First-principles data

- TiMoAl4 [C2/m], (001) surface, 12.1 Å film: PET-OMAD-S (machine-learned potential) specific surface energy 1.76 J/m^2
- hexagonal CuLaSi [P6$_{3}$/mmc, #194], $\mathrm{As_{Si}}$ defect, 1 in 8: DFT-PBEsol substitution energy -1.17 eV
- orthorhombic ordered Hg$_{0.25}$Zn$_{0.75}$S$_{0.5}$Se$_{0.5}$ [Amm2, #38]: DFT-PBEsol bulk elastic modulus 67 GPa
- trigonal GeSi$_{5}$ (11$\bar{2}$0) [P3m1, #156], 3.9 Å film, hydrogen-capped: PW91 (remark: doubtful: it includes the strain energy of another functional's geometry) E$_{surf}$ with the bulk solid and H$_{2}$ molecules as reference states 0.035 J/m^2
- tetragonal LiRbS [P4/nmm, #129]: DFT-PBEsol theoretical widest band gap in the vicinity of the Fermi level 2.862 eV, theoretical HOMO-LUMO energy gap ΔE$_{HL}$ 2.862 eV
- monoclinic In$_{3}$Se$_{2}$S [Cm, #8]: HSE06@PBE theoretical E$_{gap}$ 1.02 eV
- monoclinic IrRh$_{3}$O$_{8}$ [C2/m, #12], $\mathrm{V_{Rh}}^{0}$ defect (site 2 of 2), 24-atom cell: optB88-vdW density of states within about 0.4 eV of the Fermi energy 0.675 states/eV per atom
- rhombohedral NaHFCl (11$\bar{2}$0) [R3m, #160], 10.2 Å film: DFT-r2SCAN theoretical min. direct gap 5.612 eV
- cubic Se$_{3}$S [Im$\bar{3}$m, #229]: DFT-PBEsol heat of formation 0.19 eV atom⁻¹
- monoclinic ordered Zr$_{0.5}$Ti$_{0.5}$S$_{2}$ (010) [P2$_{1}$/m, #11], 3.7 Å film: DFT-HSE06 theoretical E$_{gap}$ 2.34 eV
- orthorhombic NiGe [Pnma], (010) surface, 5.2 Å film: DFT-PBE vacuum work function 4.46 eV
- hexagonal Sn$_{2}$Mn$_{6}$YGe$_{4}$ [P$\bar{6}$m2, #187]: DFT-PBEsol (remark: doubtful: it includes the strain energy of another functional's geometry) ΔH$_{mix}$ relative to YMn$_{6}$Sn$_{6}$ (P6/mmm) and YMn$_{6}$Ge$_{6}$ (P6/mmm) 67.63 meV/atom
- hexagonal ordered Sn$_{1.5}$Ge$_{1.5}$N$_{4}$ [P$\bar{6}$, #174]: DFT-PBEsol (remark: doubtful) heat of formation 0.08 eV atom⁻¹
- trigonal InCuSSe [P3m1, #156], $\mathrm{Pb_{In}}$ defect, 1 in 9: DFT (LDA) density of states within about 0.4 eV of the Fermi energy 0.190 states/eV per atom
- cubic InBi (indium bismuthide) [F$\bar{4}$3m, #216], (110) surface, 12.1 Å film: WC ionization potential 3.96 eV
- rock salt zinc sulphide [Fm$\bar{3}$m, #225]: DFT-PBE average volume per atom 16.5 Å3/atom [expt.: ZnS (8-layer polytype, P63mc): volume 19.71 Å³/atom (diffraction)]
- rhombohedral ordered In$_{0.5}$AlGa$_{0.5}$O$_{3}$ [R3, #146], $\mathrm{V_{In}}^{0}$ defect, 40-atom cell: DFT-r2SCAN theoretical widest band gap in the vicinity of the Fermi level 3.118 eV, theoretical HOMO-LUMO energy gap ΔE$_{HL}$ 0.394 eV
- tetragonal ordered AlP$_{0.2}$As$_{0.8}$ (100) [I$\bar{4}$m2, #119], 4.0 Å film: DFT-PBEsol specific surface energy 0.70 J/m^2
- SrPtIn2 [Cmcm], (001) surface, 3.9 Å film: DFT-PBEsol specific surface energy 1.02 J/m^2
- vacancy-ordered double perovskite cesium hexachlorotungstate(IV), $\mathrm{S_{Cl}}$ defect, 1 in 24: DFT-PBEsol (remark: doubtful) density of states within about 0.4 eV of the Fermi energy 0.698 states/eV per atom
- monoclinic Ge$_{5}$Sn$_{7}$ [Cm, #8], $\mathrm{As_{Sn}}$ defect (site 2 of 7), 7.14% As: DFT-PBEsol density of states within about 0.4 eV of the Fermi energy 0.231 states/eV per atom
- ThCo2Si2 [I4/mmm], (100) surface, 6.0 Å film: MACE-MPA-0 (machine-learned potential) specific surface energy 1.74 J/m^2
- tetragonal LiInO$_{2}$ (lithium indium oxide) [I4$_{1}$/amd, #141], (001) surface, 4.6 Å film: DFT-PBEsol specific surface energy 0.88 J/m^2
- demicheleite-(I) (bismuth sulfide iodide), $\mathrm{Se_{S}}$ defect, 1 in 8: PBE+D3(BJ) a 8.481 Å, lattice parameter b 4.165 Å, unit-cell edge length c 10.22 Å, average nearest-neighbor distance at the 3-coordinate dopant site 2.814 Å, ΔV/V (per-atom volumes) 0.963 %